Computed values

At the r²SCAN level, Mn₄ScP₂ (P4₂/mnm) shows a formation energy of -0.70 eV/atom.
At the r²SCAN level, SnZrF₆ (P2/c) shows a volume of 13.9 Å³/atom. As measured, it has a volume of 13.83 Å³/atom (295 K, diffraction).
According to r2SCAN+rVV10, Co₃Mn₅ (Im3̄m) has a volume of 12.0 Å³/atom.
According to r2SCAN+rVV10, the (2 2 1) face of PdTl₂Br₄ (P4/mmm) has a surface energy of 0.25 J/m2.